Calculated properties

With r²SCAN, we obtain for monoclinic RuVHf₄N₄ [Cm, no. 8] a density of states within about 0.2 eV of the Fermi level of 0.456 states/eV per atom.
Calculations on monoclinic BiCu₃Te₄ [C2/m, no. 12] with HSE06 yield a density of states within about 0.2 eV of the Fermi level of 0.303 states/eV per atom.
Calculations on orthorhombic SnGe [Amm2, no. 38] (-0.5% uniaxial strain along [100]) with PBEsol+SOC yield a density of states within about 0.2 eV of the Fermi level of 0.394 states/eV per atom.
With rMS-RPBEl, we obtain for Sn2O [P42/mnm] a density of states within about 0.2 eV of the Fermi level of 0.412 states/eV per atom.
With r²SCAN, we obtain for trigonal Ni₂PtCoSi₅ [P3m1, no. 156] a density of states within about 0.2 eV of the Fermi level of 0.362 states/eV per atom.
With MS-PBEl, we obtain for trigonal Al₃Ni₂Ru [P3̄m1, no. 164] (+1.5% biaxial strain in the (11-20) plane) a density of states within about 0.2 eV of the Fermi level of 0.514 states/eV per atom.
With HSE06, we obtain for tetragonal AgCo₆Ni [P4/mmm, no. 123] (at 6 GPa) (remark: doubtful: the cell isn't fully relaxed) a density of states within about 0.2 eV of the Fermi level of 0.280 states/eV per atom, a spin polarisation near the Fermi level of -36.55 % and a largest spin moment on one atom of 2.123 μB.
Calculations on Mn3FeB3C [Pm] (+1.6% biaxial strain in the (001) plane) with TASK yield a density of states within about 0.2 eV of the Fermi level of 0.331 states/eV per atom, a spin polarisation near the Fermi level of 16.25 % and a largest spin moment on one atom of 2.804 μB.
With HSE06, we obtain for tetragonal PbSnCa₂AsP [P4mm, no. 99] (+3% biaxial strain in the (001) plane, other dimensions held) a density of states within about 0.2 eV of the Fermi level of 0.223 states/eV per atom, an energy relative to the unstrained cell of 17.91 meV/atom and a mean in-plane stress, positive in tension of 3.186 GPa.
With LDA, we obtain for Mn2PtPdNi2 [P4/mmm] (at 4 GPa) a density of states within about 0.2 eV of the Fermi level of 1.283 states/eV per atom, a spin polarisation near the Fermi level of -14.46 % and a largest spin moment on one atom of 3.449 μB.
With vdW-DF2, we obtain for tetragonal PtCoFe₂ [I4/mmm, no. 139] a density of states within about 0.2 eV of the Fermi level of 1.131 states/eV per atom, a mean Fermi velocity of 2.904 10⁵ m/s, a spin polarisation near the Fermi level of -66.62 % and a largest spin moment on one atom of 2.736 μB.
In experiments on Fe2Ta (P63/mmc), the Young's modulus is 282 GPa (nanoindentation). With HSE06, we obtain for cubic Fe₂Ta [Fd3̄m, no. 227] a density of states within about 0.2 eV of the Fermi level of 0.466 states/eV per atom, a spin polarisation near the Fermi level of 56.87 %, a shear modulus (Hill average) of 91.27 GPa, a Young's modulus (Hill average) of 231.8 GPa, an elastic constant C11 of 280.1 GPa and an elastic constant C12 of 111.7 GPa.
Calculations on tetragonal Ga₄Au₃NiCa₂ [P4̄m2, no. 115] (+3.6% biaxial strain in the (100) plane, other dimensions held) with HSE06 yield a density of states within about 0.2 eV of the Fermi level of 0.380 states/eV per atom and a mean in-plane stress, positive in tension of 5.426 GPa.
Experiment gives Co4N (Pm-3m) an ordered moment of 1.48 μB (film, for Co, 300 K, XMCD). Calculations on cubic Co₄N [Pm3̄m, no. 221] (+2.25% biaxial strain in the (001) plane) with r²SCAN yield a density of states within about 0.2 eV of the Fermi level of 0.951 states/eV per atom, a spin polarisation near the Fermi level of -79.39 %, a largest spin moment on one atom of 2.101 μB, an energy relative to the unstrained cell of 13.53 meV/atom and a mean in-plane stress, positive in tension of 9.219 GPa.
Calculations on Pd3Al [Cmmm] with LDA yield a density of states within about 0.2 eV of the Fermi level of 0.515 states/eV per atom.
Calculations on tetragonal Ni₂USi₂ [P4/nmm, no. 129] with r²SCAN yield a density of states within about 0.2 eV of the Fermi level of 0.782 states/eV per atom, a spin polarisation near the Fermi level of 30.51 % and a largest spin moment on one atom of 1.981 μB.
Calculations on tetragonal AlInZrLu [P4mm, no. 99] with MVS yield a density of states within about 0.2 eV of the Fermi level of 0.730 states/eV per atom and a mean Fermi velocity of 3.581 10⁵ m/s.
Calculations on orthorhombic In₂ZnPdIr₂Hf₃ [Amm2, no. 38] with r²SCAN yield a density of states within about 0.2 eV of the Fermi level of 0.536 states/eV per atom.
With HSE06, we obtain for Ti4AgAl5 [P4/mmm] (+0.8% uniaxial strain along [001]) a density of states within about 0.2 eV of the Fermi level of 0.394 states/eV per atom.
With r²SCAN, we obtain for Nb3Mo3PbGe [R3] a density of states within about 0.2 eV of the Fermi level of 0.423 states/eV per atom.
With PBEsol, we obtain for orthorhombic Bi₅As₄Te [Immm, no. 71] a density of states within about 0.2 eV of the Fermi level of 0.352 states/eV per atom.
With r²SCAN, we obtain for Ti2Rh3 [Immm] a density of states within about 0.2 eV of the Fermi level of 0.689 states/eV per atom.
Calculations on triclinic AlLi₇ [P1̄, no. 2] with HISS yield a density of states within about 0.2 eV of the Fermi level of 0.282 states/eV per atom, a shear modulus (Hill average) of 9.73 GPa, a Young's modulus (Hill average) of 24.93 GPa, a Poisson's ratio (Hill average) of 0.282, a longitudinal speed of sound in a polycrystal of 6.173 km/s and a transverse speed of sound in a polycrystal of 3.403 km/s.
With HSE06, we obtain for tetragonal AuCrZr₂ [P4/mmm, no. 123] a density of states within about 0.2 eV of the Fermi level of 0.517 states/eV per atom and a mean Fermi velocity of 5.717 10⁵ m/s.
With mBEEF, we obtain for tetragonal Ta₂PbBaO₆ [P4/mmm, no. 123] a density of states within about 0.2 eV of the Fermi level of 0.330 states/eV per atom.
With HSEsol, we obtain for orthorhombic NiIr₅ [Cmmm, no. 65] a density of states within about 0.2 eV of the Fermi level of 0.923 states/eV per atom.
With OFR2, we obtain for orthorhombic Al₄PtCo₂ [Imm2, no. 44] a density of states within about 0.2 eV of the Fermi level of 0.472 states/eV per atom.
With PBEsol, we obtain for tetragonal Cd₂Co₅Fe [I4/mmm, no. 139] a density of states within about 0.2 eV of the Fermi level of 0.987 states/eV per atom, a spin polarisation near the Fermi level of -60.29 %, a largest spin moment on one atom of 2.575 μB, a magnetocrystalline anisotropy (positive for an easy axis) of -0.087 meV/atom, a magnetocrystalline anisotropy per volume (positive for an easy axis) of -1.104 MJ/m³ and an orbital moment of the most magnetic element of 0.046 μB.
Calculations on tetragonal BiZnTi [I4/mmm, no. 139] with rSCAN yield a density of states within about 0.2 eV of the Fermi level of 0.576 states/eV per atom.
With PBEsol, we obtain for tetragonal PdPtCoSi₃ [P4mm, no. 99] a density of states within about 0.2 eV of the Fermi level of 0.522 states/eV per atom.
Calculations on trigonal Al₃NiTi [P3m1, no. 156] with r²SCAN yield a density of states within about 0.2 eV of the Fermi level of 0.655 states/eV per atom.
With PBEsol, we obtain for cubic W₅V₃ [Im3̄m, no. 229] (+1.2% uniaxial strain along [111]) a density of states within about 0.2 eV of the Fermi level of 0.552 states/eV per atom and a uniaxial stress, positive in tension of 3.111 GPa.